Calculations on RhCuTe4 (P2/m) (uniaxial strain ε = +1.6% along [100]) with hybrid DFT (HSE06) yield a computed band gap of 0.0 eV.

With DFT (r2SCAN), we obtain for Sr2AlNbO6 (I4/m) (uniaxial strain ε = -2.4% along [110]) (remark: doubtful: the cell's symmetry or starting geometry may have kept it from a lower structure) a computed band gap of 3.4 eV.

Calculations on InSbF6 (C2/m) with DD-RSH-CAM+SOC yield a computed band gap of 6.5 eV.

With GLLB-SC, we obtain for Na2BrCl (P4/nmm) (4 + 4 superlattice) a computed band gap of 8.2 eV.

With DFT (LDA), we obtain for CdHfF6 (Fm-3m) (at a pressure of 16 GPa) a computed band gap of 5.6 eV.

With DFT-PBEsol, we obtain for Zr6Sn2O (Fm-3m) (in the unit cell of Ti6Sn2O) a computed band gap of 0.0 eV.

Calculations on CuCN (R3m) (in the unit cell of AgCN) with HSE06+D3 yield a computed band gap of 4.5 eV.

Calculations on Cu2SiO4 (I-42d) (-0.8% biaxial strain in the (001) plane) with PBEsol+DMFT yield a computed band gap of 4.7 eV.

With DFT-PBEsol, we obtain for YGaAlN3 (P6_3mc) (in the unit cell of ScGaAlN3) a computed band gap of 2.2 eV.

With hybrid DFT (HSE06), we obtain for Na2SiGeH6 (Pm) a computed band gap of 3.1 eV.

Calculations on MgTe (P4_2/mnm) (at a pressure of 0.5 GPa) with hybrid DFT (HSE06) yield a computed band gap of 3.3 eV. Measurements on MgTe (phase not stated) at ambient pressure find a band gap of 3.6 eV.

With DFT (LDA), we obtain for Rh3Zn2Sb (P-3m1) (uniaxial strain ε = +3% along [11-20]) a computed band gap of 0.0 eV.

Calculations on Rb3CdH5 (I4/mcm) (ε_biax = +2.4% in the (001) plane, all other strains zero) with revM06 yield a computed band gap of 5.7 eV.

With r2SCAN+D4, we obtain for InS (R-3m) (-1% biaxial strain in the (0001) plane) a computed band gap of 1.4 eV. Experimentally, unstrained InS (Pnnm) has a band gap of 1.9 eV (single crystal, 300 K, optical measurements).

With DD-r2SCANH, we obtain for chalcopyrite ZnSiN2 (biaxially strained by +1% in the (001) plane) a computed band gap of 5.2 eV.

With r2SCAN+rVV10, we obtain for CsAgMgTe2 (I-4m2) (+3% uniaxial strain along [100]) a computed band gap of 2.1 eV.

Calculations on Zr3Si (I4/mmm) with N12 yield a computed band gap of 0.0 eV. In the lab, Zr3Si (Ti3P type, P42/n) shows a band gap of 0 eV (a metal, no gap).

Calculations on CsKTe (F-43m) with evGW@r2SCAN yield a computed band gap of 3.7 eV.

Calculations on Cu2CdGeSeSTe2 (Cm) with BLYP yield a computed band gap of 0.0 eV.

With DFT-PBEsol, we obtain for Ti2NbSi3 (P-6m2) (on the lattice of Ti2NbAl3) a computed band gap of 0.0 eV.

Calculations on SrN6 (Fddd) with TASK yield a computed band gap of 5.1 eV.

With r2SCAN+rVV10, we obtain for CaO2 (Cmcm) a computed band gap of 2.8 eV.

With HISS, we obtain for WTiSi3C5 (P3m1) (uniaxial strain ε = -1.6% along [11-20]) a computed band gap of 0.0 eV.

Calculations on FeCu2Ga4 (I4/mmm) (-2% biaxial strain in the (100) plane) with SG4 yield a computed band gap of 0.0 eV.